First-principles data

Sodium-site zinc in N-phase sodium niobium oxide (doped with 25% zinc) was studied in PBEsol, where its cell length a equals 5.408 angstrom, its c equals 13.72 angstrom, its ⟨dNN⟩ (dopant site, 6-fold coordination) equals 2.395 angstrom and its ΔV/V (per-atom volumes) equals -2.815 %.

Within PBE, CuCaF4 [I4/mcm] is found to have a cell length a of 5.493 angstrom and a c of 10.43 angstrom. Measurements on CuCaF4 (I4/mcm) find a = 5.377, c = 10.32 Å (KBrF4 type).

LiH [Fm-3m] was studied in PBE, where its cell length a equals 3.999 angstrom, its crystal density equals 0.826 g/cm3, its mean nearest-neighbour (NN) spacing equals 1.999 angstrom and its mean separation ⟨d⟩ between lithium and its 6 closest neighbors equals 1.999 angstrom. Measurements on LiH (Fm-3m) find a = 4.1 Å and a density of 0.775 g/cm³ (298 K, X-ray lattice constant).

NbZr3C4 [R-3m] was studied in PBE, where its cell length a equals 3.286 angstrom and its c equals 32.25 angstrom.

Within r2SCAN, antimony-site tin (4-fold site) in ordered In0.75Ga0.25As0.5Sb0.5 [Pm] (doped with 12.5% tin) is found to have a cell length a of 6.234 angstrom, a unit-cell parameter b of 5.645 angstrom, a c of 6.336 angstrom, a ⟨dNN⟩ (dopant site, 4-fold coordination) of 2.887 angstrom and a ΔV/V (per-atom volumes) of -0.236 %.

Within r2SCAN, Zr2HfN3 [P-3m1] is found to have a cell length a of 3.223 angstrom and a c of 15.86 angstrom.

Si substituting for P (site 2 of 2) in Ga2PAs [R3m] (12.5% Si) was studied in PBE, where its cell length a equals 3.979 angstrom, its c equals 39.17 angstrom, its ⟨dNN⟩ (dopant site, 4-fold coordination) equals 2.401 angstrom and its ΔV/V (per-atom volumes) equals 0.553 %.

Within PBEsol, antiperovskite Na3OCl is found to have a cell length a of 4.482 angstrom. As measured, Na3OCl (Pm-3m) has a = 4.492 Å (295 K, powder X-ray diffraction).